Computed values

We ran GGA-PBEsol on a germanium-on-phosphorus substitution (Ge_P) in Al3N2P in I-4m2 (1 in 9) and found that its energy of substitution is 2.10 eV.

When a neutral vacancy on the rubidium sublattice (v_Rb) in Rb2VMnF6 in Fm-3m (30-atom cell) is calculated with DD-r2SCANH, the calculated widest band gap in the vicinity of the Fermi level is 3.469 eV, the calculated HOMO-LUMO gap is 0.000 eV, the net μ_spin per cell is 7 Bohr magnetons and the largest single-site spin moment (m_max) is 4.682 Bohr magnetons.

We ran HSE on Ti8Ta6Al(0001) surface in R-3 (11.2 Å film) and found that its calculated E_g is 0.00 eV.

We ran GGA-PBEsol on a lead-on-indium substitution (Pb_In) in HInO2 in P2_13 (1 in 8) (remark: doubtful: the cell isn't fully relaxed) and found that its net μ_spin per cell is 0.531 Bohr magnetons and its largest single-site spin moment (m_max) is 0.100 Bohr magnetons.

When Cu substituting for Zn (site 3 of 6) in ZnSe in Cm (1 in 18) is calculated with DD-RSH-CAM, the calculated widest band gap in the vicinity of the Fermi level is 2.293 eV and the calculated HOMO-LUMO gap is 0.000 eV. Experiment gives undoped ZnSe (F-43m) a band gap of 2.71 eV (298 K).

We ran PET-MAD-S 1.6 (machine-learned potential) on a vanadium-on-tellurium substitution in PbGeTeO6 in P312 (1 in 6) and found that its energy of substitution is -3.82 eV.

We ran r²SCAN on a two-dimensional (2D) nanosheet of In2Ga6Se7S and found that its E_vac − E_CBM is 3.82 eV.

When a neutral Mn vacancy (site 1 of 2) in Rb2Mn3Se4 in Ibam (36-atom cell, from the pure elements) is calculated with HSE (remark: not the ground state; doubtful: it includes the strain energy of another functional's geometry), the defect formation enthalpy ΔH_f is 3.80 eV.

When Sc2Au3Ag(110) surface in P4mm (7.4 Å film) is calculated with r²SCAN, the surface energy per unit area is 1.19 J/m².

We ran LDA on Ta3NbC5 in Cm and found that its calculated E_g is 0.00 eV.

We ran TASK on TaNb2Al9 in C2/m and found that its D(E) averaged from about 0.4 eV below to about 0.4 eV above E_F is 0.143 states/eV per atom.

When a neutral vacancy on the cadmium sublattice (V_Cd) (site 2 of 5) in MgCd5STe5 in P3m1 (36-atom cell) is calculated with r²SCAN, the average nearest-neighbor outward relaxation at the defect site is -0.264 angstrom and the displacement d_max of the most displaced host atom is 0.282 angstrom.

We ran MS-B86bl on LaScPt2Zn(100) surface in I-4m2 (4.1 Å film) and found that its D(E) averaged from about 0.2 eV below to about 0.2 eV above E_F is 0.803 states/eV per atom.

We ran GGA-PBEsol on Zr substituting for Nb in TiNbWO8 in Amm2 (1 in 4) and found that its DOS spin polarization near E_F is -40.47 %.

We ran GGA-PBEsol on Sr2RuH6(110) surface in Fm-3m (5.3 Å film) and found that its E_vac − E_CBM is 1.65 eV.

When Mg5Au3(101) surface in I4/mcm (11.9 Å film) is calculated with r2SCAN+SOC (remark: doubtful: it includes the strain energy of another functional's geometry), the surface energy per unit area is 0.99 J/m².

We ran r²SCAN on Sr2AuN in P2_1/m and found that its V/N is 23.5 Å3/atom. Experimentally, Sr2AuN (Cmcm) has a volume of 23.61 Å³/atom (diffraction).

When AgIn4(001) surface in I4/m (9.8 Å film) is calculated with LDA (VWN) (remark: doubtful: it includes the strain energy of another functional's geometry), the surface energy per unit area is 0.40 J/m².

When a neutral vacancy on the scandium sublattice (V_Sc) (16-fold site) in Sc3Ni7P4 in C2/m (28-atom cell) is calculated with r²SCAN, the average nearest-neighbor outward relaxation at the defect site is -0.011 angstrom and the displacement d_max of the most displaced host atom is 0.079 angstrom.

We ran r2SCAN+rVV10 on a ruthenium-on-niobium substitution (Ru_Nb) in m-lanthanum orthoniobate (25% Ru) and found that its net μ_spin per cell is 1 Bohr magnetons and its largest single-site spin moment (m_max) is 0.544 Bohr magnetons.

We ran GGA-PBEsol on Nb3TaCo4Si4 in Pmm2 and found that its density is 8.388 g cm⁻³, its mean distance to the closest neighbouring atom is 2.539 angstrom, its lattice parameter a is 3.524 angstrom, its unit cell dimension b is 3.820 angstrom, its c lattice constant is 11.88 angstrom and its average distance d_avg from Nb to the 12 nearest atoms is 2.666 angstrom.

We ran GGA-PBEsol on the (100) surface of Sr2GaSbP in P21/m (7.0 Å film) and found that its vacuum work function is 2.95 eV.

When VMo2CrN4 in P-6m2 is calculated with MACE-MPA-0 (machine-learned potential) (remark: without LO-TO splitting), the top zone-centre optical mode is 562 cm⁻¹.

We ran LDA on a two-dimensional (2D) nanosheet of HfP2O6F2 in P-3m1 (3 layers) and found that its E_vac − E_CBM is 3.42 eV.

We ran MACE-MPA-0 (machine-learned potential) on As substituting for Mn in L12 MnPt3 in Pm-3m (1 in 8) and found that its energy of substitution is 1.54 eV.

When a gallium-on-germanium substitution (Ga_Ge) (next to 2 Ge and 2 Si) in GeSi2 in Fmmm (1 in 12) is calculated with r2SCAN+rVV10, the calculated HOMO-LUMO gap is 0.000 eV.

We ran LDA on LaP2 in Cc (remark: doubtful: it includes the strain energy of another functional's geometry) and found that its formation energy is -1.12 eV per atom.

When NbAu(110) surface in P4/mmm (12.0 Å film) is calculated with GGA-PBEsol, the D(E) averaged from about 0.2 eV below to about 0.2 eV above E_F is 0.949 states/eV per atom.

When a cobalt-on-titanium substitution (Co_Ti) in α-TiAu (1 in 16) is calculated with LDA (remark: doubtful: it includes the strain energy of another functional's geometry), the energy of substitution is 1.85 eV.

When a neutral hafnium antisite on the platinum site (Hf_Pt) in Hf6PtSn in Pm-3 (32-atom cell, from the pure elements) is calculated with GGA-PBEsol, the defect formation enthalpy ΔH_f is 3.36 eV.

We ran PET-OMAD-S (machine-learned potential) on Pb6Sn6S8TeSe3 in Cm and found that its bulk elastic modulus is 52 GPa.

We ran r2SCAN+SOC on the (101) surface of Ta4Rh5In in P4/mmm (8.5 Å film) and found that its calculated E_g is 0.00 eV.